Computed values

1. HfCr2N (space group P4/nmm, tetragonal), constrained to the HfV2N lattice: HSE (remark: without LO-TO splitting) highest optical phonon frequency at Γ 555 cm^-1
2. CaCoMnGe2 (space group I-4m2), +1.5% biaxial strain in the (001) plane: PET-OMat-S (machine-learned potential) (remark: without LO-TO splitting) highest optical phonon frequency at Γ 274 cm^-1
3. CuGeAsS (space group R3m, rhombohedral): PET-MAD-S 1.6 (machine-learned potential) atomic volume 20 Å3/atom
4. YTi2Ru3 (space group P4/mmm, tetragonal): HSE atomic volume 16 Å3/atom
5. CdPb2Zn2Se5 (space group R3m): GGA-PBEsol atomic volume 29 Å3/atom
6. zinc-blende BN, (111) biaxial strain, ε = +0.5%: GGA-PBEsol calculated bandgap energy 4.3 eV; vs experiment: unstrained BN (zincblende, F-43m): band gap = 6.4 eV (300 K, indirect)
7. InAl4AsSb4 (space group R3m, rhombohedral), +1.5% [11-20] uniaxial strain: r²SCAN E_strain 1.635 meV atom⁻¹, applied uniaxial stress (σ > 0 for tension) 1.186 GPa
8. Y3GaO (space group Pm-3m, cubic): HISS lowest optical phonon frequency at Γ (imaginary shown as negative) 106.6 cm^-1
9. Nb3CN2 (space group Amm2, orthorhombic): optPBE-vdW electronic DOS in a window of about ±0.4 eV centered on the Fermi energy 0.293 states/eV per atom
10. In2AlGaTe4 (space group P1, triclinic): r²SCAN heat of formation -0.4 eV per atom
11. half-Heusler TiPtGe (space group F-43m), -3% biaxial strain in the (110) plane: GW (G0W0@PBE) calculated minimum direct energy gap 1.978 eV
12. CdHg2In3Sb3O3 (space group Cm, monoclinic): r2SCAN+rVV10 electron effective mass m* 0.12 m₀
13. Ba2AuO2Br (space group R-3m, rhombohedral): r²SCAN heat of formation -2.3 eV per atom
14. Nb4Co3Ir5 (space group P2/m, monoclinic): r²SCAN electronic DOS in a window of about ±0.4 eV centered on the Fermi energy 1.001 states/eV per atom, spin polarization around the Fermi energy -16.29 %, highest spin moment of any atom 1.840 μ_B
15. FeNiCu2 (space group I-4m2): r²SCAN electronic DOS in a window of about ±0.2 eV centered on the Fermi energy 0.639 states/eV per atom, ⟨v_F⟩ 3.280 10⁵ m/s, spin polarization around the Fermi energy -56.36 %, highest spin moment of any atom 3.209 μ_B
16. ScAlPAs (space group P3m1, trigonal): LDA hole conductivity effective mass (directional harmonic mean) 0.394 m₀
17. AlBAs2 (space group P-4m2, tetragonal), (001) biaxial strain, ε = +0.75%: GGA-PBEsol E_strain 1.070 meV atom⁻¹, avg. in-plane stress (+ = tension) 1.265 GPa
18. SrAlZn2Si2 (space group P-3m1, trigonal): HSE electronic DOS in a window of about ±0.2 eV centered on the Fermi energy 0.265 states/eV per atom
19. TiVC2 (space group R-3m, rhombohedral): r2SCAN-L electronic DOS in a window of about ±0.2 eV centered on the Fermi energy 0.430 states/eV per atom, ⟨v_F⟩ 4.013 10⁵ m/s, Drude plasma energy ħω_p averaged over directions 4.699 eV, ab-plane unscreened plasma frequency 4.639 eV, Drude plasma frequency for light polarized along c 4.817 eV, orientationally averaged ρλ figure of merit 10.34 10⁻¹⁶ Ω m²
20. rock-salt CaO (space group Fm-3m): LDA atomic volume 13 Å3/atom; vs experiment: volume = 13.92 Å³/atom (300 K, diffraction)
21. Sc3ZnGa2 (space group P4/mmm, tetragonal): GGA-PBEsol heat of formation -0.6 eV per atom
22. YInOSe2 (space group P4/nmm, tetragonal): r²SCAN atomic volume 21 Å3/atom
23. Ba4Se2BrCl3 (space group Cm, monoclinic): GGA-PBEsol (remark: doubtful) electron effective mass m* 0.60 m₀
24. SrCaN12 (space group F222, orthorhombic): SG4 electron effective mass m* 0.81 m₀
25. Tl3VO4 (space group Imm2), +1.5% uniaxial strain along [100]: r2SCAN+SOC calculated bandgap energy 2.7 eV
26. wurtzite MgSe: r²SCAN (remark: without LO-TO splitting) highest optical phonon frequency at Γ 300 cm^-1
27. AuInSn (space group Pmn21, orthorhombic): MACE-MPA-0 (machine-learned potential) incompressibility 49 GPa
28. Ca3Hg2P4 (space group C2/m, monoclinic): MS-PBEl (remark: doubtful: it includes the strain energy of another functional's geometry) heat of formation -0.7 eV per atom
29. Ti3Cu (space group Immm, orthorhombic): GGA-PBEsol v_t (polycrystal) 2.265 km s⁻¹, Debye temperature derived from elastic moduli 308.4 K
30. Ag2InBS4 (space group I-4), +3% biaxial strain in the (001) plane: r²SCAN static dielectric constant ε_0 11
31. NiYScSiO6 (space group R3): PBEsol+SOC (remark: doubtful: it includes the strain energy of another functional's geometry) NiY2SiO6–NiSc2SiO6 mixing energy (R-3 endmembers as reference) 6.539 meV atom⁻¹
32. MgBi2HfO6 (space group R3, rhombohedral), [11-20]–[0001] shear strain: +1.5%: SevenNet-0 (machine-learned potential) (remark: without LO-TO splitting) highest optical phonon frequency at Γ 658 cm^-1